Simulation summary

According to r2SCAN, monoclinic Sc6(CN2)3N4 in #12 has a bulk modulus of 130 GPa.
At the r2SCAN level, tetragonal CaOs2Si2 in #139 shows a bulk modulus of 143 GPa.
At the r2SCAN level, orthorhombic V2W in #67 shows a bulk modulus of 231 GPa.
According to r2SCAN, rhombohedral BiSc3(BO3)4 in #155 has a bulk modulus of 162 GPa.
According to r2SCAN, hexagonal HfTaCN in #186 has a bulk modulus of 303 GPa.
According to r2SCAN+rVV10, orthorhombic MoRe2As7 in #42 has a bulk modulus of 175 GPa.
At the r2SCAN level, monoclinic BiNbO4 in #13 shows a bulk modulus of 132 GPa.
According to r2SCAN, Hf4ZnC3Te in P21/m has a bulk modulus of 146 GPa.
According to r2SCAN, orthorhombic ZnO in #65 has a bulk modulus of 157 GPa. Experiment gives ZnO (wurtzite, P63mc) a bulk modulus of 142.4 GPa.
At the r2SCAN level, monoclinic Cd4Ni3O10 in #14 shows a bulk modulus of 133 GPa.
At the r2SCAN level, CdGeAs2 in Pmc21 shows a bulk modulus of 59 GPa. When CdGeAs2 (I-42d) is measured, the bulk modulus is 69.9 GPa (from the measured elastic constants of Hailing et al. 1982).
According to r2SCAN, tetragonal Ag22Cu8TiTa8MoTe40 in #81 has a bulk modulus of 23 GPa.
At the r2SCAN level, Ni6RhCu in Fm-3m shows a bulk modulus of 213 GPa.
At the r2SCAN+rVV10 level, tetragonal Na7InCl8 in #123 shows a bulk modulus of 28 GPa.
At the r2SCAN level, Ti3S4 in P63/m shows a bulk modulus of 79 GPa.
According to r2SCAN, Ba2HfZrN4 in P4/nmm has a bulk modulus of 110 GPa.